## Be2SiO4 (beryllium silicate) (space group R-3, #148)
SCAN results
volume: 8.8 Å³ per atom
measured: volume = 8.82 Å³/atom (diffraction)

## EuO (europium(II) oxide) (space group Fm-3m, #225)
revPBE+D3 results
lattice constant a: 5.021 Å
measured: a = 5.14 Å (NaCl type, 298 K)